{"compound": "W5Sb4", "space_group": "I4/m", "method": "DFT (r2SCAN)", "density [g/cc]": 12.06, "average nearest-neighbor distance [Å]": 2.735, "lattice parameter a [Å]": 9.715, "c lattice constant [Å]": 4.104, "avg. NN distance at the Sb site (6 neighbors) [Å]": 2.878}
{"compound": "In2Se3S2", "space_group": "Cm", "method": "hybrid DFT (HSE06)", "density [g/cc]": 4.695, "average nearest-neighbor distance [Å]": 2.524, "lattice parameter a [Å]": 10.41, "b [Å]": 6.917, "c lattice constant [Å]": 7.372, "cell angle beta (conventional cell) [°]": 135.0}
{"compound": "NiAuPd3Ag", "space_group": "P-6m2", "method": "DFT (r2SCAN)", "density [g/cc]": 12.25, "average nearest-neighbor distance [Å]": 2.601, "lattice parameter a [Å]": 4.476, "c lattice constant [Å]": 5.334, "avg. NN distance at the Ag site (11 neighbors) [Å]": 2.772}
{"compound": "B2In3N4P", "space_group": "I-4m2", "method": "DFT (r2SCAN)", "density [g/cc]": 5.937, "average nearest-neighbor distance [Å]": 1.979, "lattice parameter a [Å]": 3.222, "c lattice constant [Å]": 24.42, "avg. NN distance at the In site (4 neighbors) [Å]": 2.129}
{"compound": "Y2MnPd4As3", "space_group": "P-4m2", "method": "DFT (PBEsol)", "density [g/cc]": 8.212, "average nearest-neighbor distance [Å]": 2.577, "lattice parameter a [Å]": 4.024, "c lattice constant [Å]": 11.03, "average distance from the Pd site to the atoms in its nearest-neighbour shell [Å]": 2.530}
{"compound": "VIr2NbO8", "space_group": "Cmm2", "method": "DFT (r2SCAN)", "density [g/cc]": 8.409, "average nearest-neighbor distance [Å]": 1.928, "lattice parameter a [Å]": 6.607, "b [Å]": 6.686, "c lattice constant [Å]": 5.868, "avg. NN distance at the Ir site (6 neighbors) [Å]": 2.027}
{"compound": "Y3Te2Se2", "space_group": "C2/m", "method": "DFT (r2SCAN)", "density [g/cc]": 5.417, "average nearest-neighbor distance [Å]": 2.936, "lattice parameter a [Å]": 13.73, "b [Å]": 4.149, "c lattice constant [Å]": 7.401, "cell angle beta (conventional cell) [°]": 98.70}
{"compound": "Ag8Tl", "space_group": "I4/mmm", "method": "DFT (r2SCAN)", "density [g/cc]": 10.87, "avg. NN distance at the Tl site (12 neighbors) [Å]": 2.988}
{"compound": "Pb2MnNSb", "space_group": "P4/mmm", "method": "DFT (r2SCAN)", "remark": "not the ground state", "density [g/cc]": 8.707, "average nearest-neighbor distance [Å]": 2.535, "lattice parameter a [Å]": 5.465, "c lattice constant [Å]": 3.865, "avg. NN distance at the Mn site (2 neighbors) [Å]": 1.932}
{"compound": "CsAgF3", "space_group": "I4/mcm", "method": "DFT (PBEsol)", "density [g/cc]": 5.768, "average nearest-neighbor distance [Å]": 2.314, "lattice parameter a [Å]": 6.283, "c lattice constant [Å]": 8.688, "avg. NN distance at the Cs site (12 neighbors) [Å]": 3.120, "lab value": "a = 6.489, c = 8.52 Å (powder, X-ray diffraction)"}
{"compound": "Rh4NiCu", "space_group": "P3m1", "method": "DFT (r2SCAN)", "density [g/cc]": 11.21, "average nearest-neighbor distance [Å]": 2.600, "lattice parameter a [Å]": 2.671, "c lattice constant [Å]": 12.79, "avg. NN distance at the Rh site (12 neighbors) [Å]": 2.660}
{"compound": "CrCo", "space_group": "R-3m", "method": "DFT (r2SCAN)", "density [g/cc]": 8.695, "average nearest-neighbor distance [Å]": 2.453, "lattice parameter a [Å]": 2.453, "c lattice constant [Å]": 12.20, "minimum nearest-neighbour distance for Co [Å]": 2.453}